Computed values

Compound, Symmetry, System, Functional, Remark, Result, lab value
RuCuIn, P4/nmm, -, HSE06 hybrid DFT, -, minimum optical phonon frequency ω_min at the Γ point (imaginary modes negative) 69.52 cm⁻¹, -
HfZrPt₂S₆Se₂, Cm, -, BEEF-vdW, doubtful, effective mass of electrons 0.67 m_e, -
Cd3Hg2Te5, R3m, -, HSE06 hybrid DFT, -, computed band-gap energy 0.69 eV, -
Al4N3P, I-42m, -, DFT-LDA, -, orientationally averaged effective hole mass (harmonic average) 0.762 m_e, -
PdZr₂, I4/mcm, -, DFT (PBEsol), -, minimum optical phonon frequency ω_min at the Γ point (imaginary modes negative) 101.6 cm⁻¹, -
ordered Hg₀.₂Zn₀.₈Te, R3m, "[11̄00] axis strained by +3%, remaining dimensions unchanged", DFT (PBEsol), -, minimum optical phonon frequency ω_min at the Γ point (imaginary modes negative) 21.62 cm⁻¹, -
InGa3O6, R-3, -, DFT (PBEsol), -, volume 11.0 Å3/atom, -
MnNiF₆, R3̄, -, PET-OMat-S (machine-learned potential), -, minimum optical phonon frequency ω_min at the Γ point (imaginary modes negative) 121.1 cm⁻¹, -
TiTaAl₂, Pmmm, -, DFT-LDA, -, density of states within about 0.2 eV of the Fermi energy 0.627 states/eV per atom; average v_F 4.251 10⁵ m/s, -
indium sulfide (In₂S₃), Imm2, "[100] axis strained by +2%, remaining dimensions unchanged", HSE06 hybrid DFT, -, computed band-gap energy 1.88 eV, "unstrained In2S3 (beta, tetragonal, I41/amd): band gap = 2.0 eV (single crystal, optical absorption)"
LiMgCuSn, F4̄3m, -, DFT (PBEsol), -, minimum optical phonon frequency ω_min at the Γ point (imaginary modes negative) 129.5 cm⁻¹; e-ph coupling constant 0.235; electron mean free path (EMFP) at room temperature 18.78 nm, -
CaLaPdZn, F4̄3m, -, DFT (PBEsol), -, room-temperature resistivity 30.9 μΩ-cm, -
NiAg₅, Cmmm, -, HSE06 hybrid DFT, without LO-TO splitting, highest phonon wavenumber at q = 0 (without LO–TO splitting) 174 cm⁻¹, -
Sr₂ZnPbS₄, P2/m, -, mBEEF, -, effective mass of electrons 0.56 m_e, -
WC-type molybdenum phosphide, -, "(0001) biaxial strain, ε = +1.5%", r2SCAN meta-GGA, -, 300 K lattice-scattering resistivity in the basal plane 13.49 μΩ-cm; ρ_ph(300 K) along c 9.852 μΩ-cm; e-ph coupling constant 0.283; electron mean free path (EMFP) at room temperature 9.818 nm, -
Ta₃NbTi₂C₆, P3m1, -, r2SCAN meta-GGA, -, room-temperature resistivity 22.7 μΩ-cm, -
NbRu₄Mo, P6̄m2, -, LDA+SOC, "doubtful: the average over energy may be far from the value at the Fermi level itself, and can even change the other way", density of states within about 0.2 eV of the Fermi energy 0.490 states/eV per atom, -
titanium (Ti), P6/mmm, uniaxially strained by +1.2% along [11̄00], HSE06 hybrid DFT, -, volume 17.0 Å3/atom, unstrained Ti (P63/mmc): volume = 17.66 Å³/atom (diffraction)
α-calcium, -, -, DFT (PBEsol), -, compression modulus 18 GPa, bulk modulus = 16.8 GPa (compressibility)
Ba₂SrIn₃Sn₃H₃, R3, -, DFT-LDA, -, orientationally averaged effective hole mass (harmonic average) 0.102 m_e; BaInSnH–SrInSnH mixing energy (P3m1 endmembers as reference) -0.048 meV per atom, -
Na4BaAs2, R-3m, -, vdW-DF-cx, -, minimum optical phonon frequency ω_min at the Γ point (imaginary modes negative) 65.12 cm⁻¹, -
Sr₂PdCu, R3m, "(112̄0) biaxial strain, ε = -2%", CHGNet 0.3.0 (machine-learned potential), -, volume 31.2 Å3/atom, -
AlB3P2Sb2, Cmm2, -, PET-OMat-S (machine-learned potential), -, formation energy per atom 0.20 eV atom⁻¹, -
CaGeSe₂, Pm, -, r2SCAN meta-GGA, -, volume 25.5 Å3/atom, -